DFT results

Formula	Space group	Functional	Cell volume per atom [A^3/atom]	lab value
niobium diboride	#194	HISS	10	-
Hf3Zr3CoIn2	P-62m	r²SCAN	21	-
Ac2S2Te	P-3m1	PET-MAD-S 1.6+D3(BJ) (machine-learned potential)	32	-
Mg-Ta-Pt compound Mg<sub>2</sub>TaPt<sub>3</sub>	#123	MACE-MPA-0 (machine-learned potential)	16	-
iron cobalt silicide Fe<sub>5</sub>Co<sub>4</sub>Si<sub>3</sub>	#44	r²SCAN	11	-
rock-salt ScN	Fm-3m	rSCAN	11	volume = 11.46 Å³/atom (diffraction)
CsRb2Au3SbAs	R3m	PET-OMat-S (machine-learned potential)	35	-
Eu-Zn-Sn compound EuZn<sub>2</sub>Sn<sub>2</sub>	#129	GGA-PBEsol	23	-
tantalum selenide Ta<sub>2</sub>Se<sub>3</sub>	#11	r²SCAN	20	-
Ruddlesden–Popper NaPrTiO<sub>4</sub>	-	r²SCAN	13	-
H<sub>8</sub>N<sub>2</sub>ClF	#216	r²SCAN	8	-
Sc<sub>4</sub>CSn<sub>2</sub>	#139	GGA-PBEsol	21	-
Ru-Co-Ni-Al compound Ru<sub>4</sub>Co<sub>3</sub>NiAl<sub>8</sub>	#139	GGA-PBEsol	12	-
Ir<sub>3</sub>Se<sub>2</sub>Te<sub>4</sub>	#12	GGA-PBEsol	22	-
Ru-Co-Ni compound RuCoNi	#12	MACE-MPA-0 (machine-learned potential)	12	-
scheelite gadolinium niobate	-	r²SCAN	13	-
tungsten cobalt germanide WCoGe	#189	MACE-MPA-0 (machine-learned potential)	13	-
calcium cadmium silicide Ca<sub>2</sub>CdSi	#225	GGA-PBEsol	24	-
hafnium cobalt germanide Hf<sub>3</sub>CoGe<sub>2</sub>	#62	r²SCAN	18	-
Fe<sub>6</sub>SiSnGe	#174	PET-OMat-S (machine-learned potential)	13	-
In<sub>5</sub>BAs<sub>6</sub>	#6	r²SCAN	26	-
cobalt silver antimonide CoAgSb<sub>2</sub>	#164	r²SCAN+rVV10	20	-
scandium nickel platinum selenide Sc<sub>2</sub>NiPtSe<sub>7</sub>	#74	PET-OMat-S (machine-learned potential)	22	-
Ba<sub>3</sub>FeTaNbO<sub>9</sub>	#156	r²SCAN	14	-